Calculated properties

With DFT-PBEsol, we obtain for Au₄AgSn₃ (Pmm2) (remark: without LO-TO splitting) an ω_max(Γ) of 176 cm⁻¹.
Calculations on ZrSn2O6 (P-31m) with DFT-r2SCAN (remark: without LO-TO splitting) yield an ω_max(Γ) of 715 cm⁻¹.
Calculations on RuWO₅ (Amm2) with PET-MAD-S 1.6 (machine-learned potential) (remark: without LO-TO splitting) yield an ω_max(Γ) of 877 cm⁻¹.
With PET-MAD-S 1.6 (machine-learned potential), we obtain for ordered Ba₂CuSb₁.₅P₀.₅ (Cm) (remark: without LO-TO splitting) an ω_max(Γ) of 254 cm⁻¹.
Calculations on Co₂AuSn₂ (P3m1) (at 3 GPa) with DFT-PBEsol (remark: without LO-TO splitting) yield an ω_max(Γ) of 266 cm⁻¹.
With DFT-PBEsol, we obtain for KGeNO (Pmmn) (remark: without LO-TO splitting) an ω_max(Γ) of 672 cm⁻¹.
With MACE-MPA-0 (machine-learned potential), we obtain for ordered Ga₂.₅Al₁.₅N₃As (P3m1) (remark: without LO-TO splitting) an ω_max(Γ) of 671 cm⁻¹.
Calculations on YCoAl₅ (P4/mmm) (+2% uniaxial strain along [100]) with DFT-PBEsol (remark: without LO-TO splitting) yield an ω_max(Γ) of 389 cm⁻¹.
With DFT-r2SCAN, we obtain for VW₂ (C2/m) (remark: without LO-TO splitting) an ω_max(Γ) of 296 cm⁻¹.
With DFT-r2SCAN, we obtain for BaMnGa2Ge (P4/mmm) (+2.4% biaxial strain in the (100) plane, other dimensions held) (remark: without LO-TO splitting) an ω_max(Γ) of 308 cm⁻¹.
With DFT-r2SCAN, we obtain for K₃LuTa₂O₈ (P-3m1) (on the lattice of K3LuV2O8) (remark: without LO-TO splitting) an ω_max(Γ) of 953 cm⁻¹.
Calculations on LaZrAs₂ (R-3m) with MACE-MPA-0 (machine-learned potential) (remark: without LO-TO splitting) yield an ω_max(Γ) of 197 cm⁻¹.
Calculations on B19 VPt (Pmma) with optB88-vdW (remark: without LO-TO splitting) yield an ω_max(Γ) of 251 cm⁻¹.
With BEEF-vdW, we obtain for WCu2 (I4/mmm) (remark: without LO-TO splitting) an ω_max(Γ) of 224 cm⁻¹.
With PET-OMat-S (machine-learned potential), we obtain for ordered Cd₀.₂Hg₀.₈Se₀.₆Te₀.₄ (Imm2) (+0.8% biaxial strain in the (001) plane) (remark: without LO-TO splitting) an ω_max(Γ) of 154 cm⁻¹.
When unstrained HfO2 (P21/c) is measured, the highest zone-centre phonon is 773 cm⁻¹ (Raman scattering). With DFT-PBEsol, we obtain for cotunnite HfO₂ (-3% uniaxial strain along [010], other dimensions held) (remark: without LO-TO splitting) an ω_max(Γ) of 715 cm⁻¹.
With DFT-r2SCAN, we obtain for NaYSeTe (I2₁2₁2₁) (+0.8% biaxial strain in the (001) plane) (remark: without LO-TO splitting) an ω_max(Γ) of 225 cm⁻¹.
With DFT-r2SCAN, we obtain for Pb₃GeSSe₃ (Cm) (on the lattice of Pb3SnSSe3) (remark: without LO-TO splitting) an ω_max(Γ) of 192 cm⁻¹.
Calculations on La₂AsTe (P4/mmm) (on the lattice of La2AsSe) with DFT-PBEsol (remark: without LO-TO splitting) yield an ω_max(Γ) of 210 cm⁻¹.
As measured, unstrained HfS3 (P21/m) has a highest zone-centre phonon of 525 cm⁻¹ (Bu diatomic S-S stretch, infrared transmission). With rVV10, we obtain for HfS₃ (P2₁/m) (+3.6% shear strain between [100] and [010]) (remark: without LO-TO splitting) an ω_max(Γ) of 491 cm⁻¹.
Calculations on Pd₂Cu₂Zn (I4/mmm) with PET-OMat-S (machine-learned potential) (remark: without LO-TO splitting) yield an ω_max(Γ) of 212 cm⁻¹.
Calculations on WAl₅ (R32) (+2.4% uniaxial strain along [1-100]) with EAM (force field) (remark: doubtful: it relaxed to a cell whose proportions differ from the given one's by over 8%; without LO-TO splitting) yield an ω_max(Γ) of 272 cm⁻¹.
Calculations on YZrAg4 (Cmmm) with PET-OMat-S (machine-learned potential) (remark: without LO-TO splitting) yield an ω_max(Γ) of 173 cm⁻¹.
With DFT-HSE06, we obtain for PbTe₃ (P4/mmm) (remark: without LO-TO splitting) an ω_max(Γ) of 129 cm⁻¹.
With DFT-PBEsol, we obtain for Al₂NP (Pmn2₁) (+1% biaxial strain in the (001) plane) (remark: without LO-TO splitting) an ω_max(Γ) of 607 cm⁻¹.
With HISS+SOC, we obtain for CsKOsO₄ (I-4) (on the lattice of CsRbOsO4) (remark: without LO-TO splitting) an ω_max(Γ) of 951 cm⁻¹.
With PET-OMat-S (machine-learned potential), we obtain for ZrPtGe (P6₃mc) (remark: without LO-TO splitting) an ω_max(Γ) of 212 cm⁻¹.
When unstrained Bi2Te3 (rhombohedral tetradymite-type, R-3m) is measured, the highest zone-centre phonon is 138.7 cm⁻¹ (single crystal, 15 K, polarized Raman). With HSE06+D3(BJ), we obtain for rhombohedral Bi2Te3 (R-3m) (-3% uniaxial strain along [11-20]) (remark: without LO-TO splitting) an ω_max(Γ) of 156 cm⁻¹.
Calculations on Lu₂AsBi (R-3m) (+1.2% biaxial strain in the (0001) plane) with DFT-HSE06 (remark: without LO-TO splitting) yield an ω_max(Γ) of 159 cm⁻¹.
Calculations on ordered Ga₀.₈Al₀.₂P (I-4) with DFT-r2SCAN (remark: without LO-TO splitting) yield an ω_max(Γ) of 436 cm⁻¹.
Calculations on La₂InCuSi₂ (P-6m2) with MACE-MPA-0 (machine-learned potential) (remark: without LO-TO splitting) yield an ω_max(Γ) of 354 cm⁻¹.
Calculations on Zn2SeTe (P3m1) with DFT-HSE06 (remark: without LO-TO splitting) yield an ω_max(Γ) of 231 cm⁻¹.